First-principles data

formula  space group  case  functional  remark  result  lab value
monoclinic ZrMo2Se4Te2  Cm, monoclinic  +1.5% biaxial strain in the (010) plane  HISS+SOC  -  computed bandgap energy 0.0 eV  -
monoclinic C6H8N2O2  P2_1/c, monoclinic  -1.2% biaxial strain in the (001) plane  r²SCAN+D3(BJ)  -  average volume per atom 8 Å³/atom  unstrained C6H8N2O2 (P21/c): volume 9.31 Å³/atom (293 K, diffraction)
trigonal CoNiCu  P3m1, trigonal  -  rMGGAC  doubtful: the run may have ended in a false, metastable or unconverged electronic or spin state  electronic density of states near the Fermi level (within about 0.2 eV) 0.793 states/eV per atom; ⟨v_F⟩ 3.548 10⁵ m/s; spin polarisation of the electronic states near the Fermi level -64.32 %; largest single-site spin moment (m_max) 2.074 μB  -
triclinic TiVMn2S8  P-1, triclinic  P-1 order with 67% unlike pairs  HSE06  -  electronic density of states near the Fermi level (within about 0.4 eV) 0.091 states/eV per atom; spin polarisation of the electronic states near the Fermi level 84.65 %; largest single-site spin moment (m_max) 3.407 μB  -
Zr8W  I4/mmm  -  BEEF-vdW  -  computed bandgap energy 0.0 eV  -
trigonal PbSnSeTe  P3m1, trigonal  -  rVV10  -  enthalpy of formation -0.2 eV per atom  -
tetragonal LaPt3Ge  P4mm, tetragonal  -  PET-OMat-S (machine-learned potential)  without LO-TO splitting  highest Γ-point phonon frequency 276 1/cm  -
trigonal K2NaTa3O9  P-3m1, trigonal  -  PBEsol  -  CBM effective mass 0.39 m₀  -
tetragonal IrPd2  I4/mmm, tetragonal  at 8 GPa  mTASK  -  electronic density of states near the Fermi level (within about 0.2 eV) 1.567 states/eV per atom; ⟨v_F⟩ 3.613 10⁵ m/s  -
tetragonal FeAgO4  I-4, tetragonal  -0.8% biaxial strain in the (100) plane  PBEsol+DMFT  -  largest long-lived d-shell local moment in the paramagnetic state 0.830 μB; instantaneous d-shell moment (maximum over sites) 1.870 μB  -
trigonal Ni2Ag2In5Bi  P3m1, trigonal  -  SevenNet-0 (machine-learned potential)  -  lowest zone-center optical phonon frequency (negative if imaginary) 25.23 1/cm  -
hexagonal BaPdP  P6_3/mmc, hexagonal  -  MACE-MPA-0 (machine-learned potential)  -  lowest zone-center optical phonon frequency (negative if imaginary) 58.79 1/cm  -
CaTlInPbI6  R3  -  HSE06  -  CBM effective mass 0.72 m₀  -
tetragonal BaMn2Si2  I4/mmm, tetragonal  -  PBEsol  -  enthalpy of formation -0.2 eV per atom  -
orthorhombic BeHgCuS3  Imm2, orthorhombic  -  MACE-MPA-0 (machine-learned potential)  -  average volume per atom 19 Å³/atom  -
tetragonal Hf5TiRh4  P4/mmm, tetragonal  -  optB88-vdW  -  electronic density of states near the Fermi level (within about 0.2 eV) 0.814 states/eV per atom  -
orthorhombic Li2InGaSe2Te2  Aem2, orthorhombic  -  PBEsol  -  average volume per atom 28 Å³/atom  -
tetragonal Fe4Pd3Ni  I4/mmm, tetragonal  +1.6% biaxial strain in the (001) plane, other dimensions held  r2SCAN  -  electronic density of states near the Fermi level (within about 0.2 eV) 0.617 states/eV per atom; spin polarisation of the electronic states near the Fermi level -57.12 %; largest single-site spin moment (m_max) 3.143 μB  -
triclinic C12H10Cl2ZnN2O4  P-1, triclinic  -  rVV10  -  enthalpy of formation -0.5 eV per atom  -
rhombohedral double perovskite Ba2BiTaO6  -  +3.6% shear strain between [1-100] and [0001]  r2SCAN  -  E_strain 2.306 meV atom⁻¹; stress in shear 1.643 GPa  -
tetragonal ZrHfCu  P4/nmm, tetragonal  -  SevenNet-l3i5 (machine-learned potential)  -  elastic stiffness constant C44 44.31 GPa; ν_H 0.352; isotropic aggregate V_P 3.963 km s⁻¹; S-wave velocity of the polycrystalline material 1.894 km s⁻¹; Debye temperature derived from elastic moduli 237.1 K  -
LiLaTe2  R-3m  -  AM05  -  lowest zone-center optical phonon frequency (negative if imaginary) 90.85 1/cm  -
V3Co  Pm-3n  -2% uniaxial strain along [001]  PBEsol  -  computed bandgap energy 0.0 eV  -
monoclinic Be2Ge2P3As  C2, monoclinic  -  PET-MAD-S 1.6 (machine-learned potential)  -  bulk modulus K 79 GPa  -